We ran PET-OMat-S (machine-learned potential) on Ti7C2N5 (C2/m) and found that its Voigt–Reuss–Hill shear modulus is 177.3 GPa and its Young's modulus (Voigt–Reuss–Hill average) is 432.6 GPa.
We ran DFT (r2SCAN) on a freestanding sheet of AlGaTeSe and found that its computed energy band gap is 2.17 eV.
When a freestanding sheet of Bi₂Sb₂SeTe₂S₃ is calculated with DFT (PBE), the conduction band minimum below the vacuum level is 4.94 eV.
When the (010) surface plane of Ta₂O₅ (tantalum pentoxide) (Cmmm) (13.0 Å thin film) is calculated with DFT (PBEsol), the ionisation energy is 5.65 eV.
When rutile titanium dioxide(001) (7.4 Å thin film) is calculated with hybrid DFT (HSE06), the conduction band minimum below the vacuum level is 3.60 eV. Experiment gives TiO2 (rutile, P42/mnm) an electron affinity of 4 eV (single crystal, vacuum-reduced n-type, derived using Au work function 4.9 eV, Au Schottky barrier height).
We ran DFT-LDA on 2H-WSSe (P63mc) and found that its volume per atom is 18.3 A^3/atom.
We ran DFT (PBE) on CoFe(100) (Cmmm) (8.3 Å thin film) and found that its density of states within about 0.2 eV of the Fermi energy is 1.022 states/eV per atom, its spin polarization near the Fermi level is -73.98 % and its highest spin magnetic moment among all atomic sites is 2.804 μ_B.
We ran PBEsol+D3 on a neutral Al monovacancy in Ca₄Al₆O₁₂S (I4̄3m) (supercell of 46 atoms) and found that its total spin moment ms of the cell is 3 μ_B and its highest spin magnetic moment among all atomic sites is 0.560 μ_B.
We ran DFT (r2SCAN) on an Al atom occupying a Zn lattice site in MgZnO₂ (P3m1) (x_Al = 11.1%) and found that its computed max. energy gap near EF is 2.390 eV and its computed ε(lowest unoccupied) − ε(highest occupied) is 0.000 eV. Measurements on Mg0.5Zn0.5O (alloy) find a band gap of 4.5 eV (film, metastable solid solution).
When NaBiF4 (R-3m) is calculated with PBEsol+D3(BJ) (remark: doubtful), the hole effective mass mh* harmonically averaged over directions is 3.211 m0.
When a sheet of MoSeTe (P-3m1) (4 layers) is calculated with r²SCAN+D3(BJ), the computed minimum vertical band gap is 1.319 eV.
We ran DFT-LDA on a freestanding sheet of TaS₂ (tantalum disulfide) (R3̄m) (4-layer) and found that its electron work function is 5.36 eV. When TaS2 (P63/mmc) is measured, the work function is 5.6 eV.
When RhCo (R3̄m) is calculated with DFT (r2SCAN), the density of states within about 0.2 eV of the Fermi energy is 1.030 states/eV per atom, the avg. Fermi velocity vF is 4.205 10⁵ m/s, the spin polarization near the Fermi level is -62.69 % and the highest spin magnetic moment among all atomic sites is 2.122 μ_B.
When Ti₃MoN₂(100) (Imm2) (8.3 Å thin film) is calculated with DFT (PBEsol), the density of states within about 0.2 eV of the Fermi energy is 0.751 states/eV per atom.
When the (11-20) surface of Nb2WCN2 (P3m1) (8.8 Å film) is calculated with MACE-MPA-0 (machine-learned potential), the surface formation energy is 2.27 J m⁻².
We ran DFT-LDA on beta-silicon nitride and found that its computed energy band gap is 4.08 eV. As measured, Si3N4 (amorphous) has a band gap of 5.0 eV (approximate value).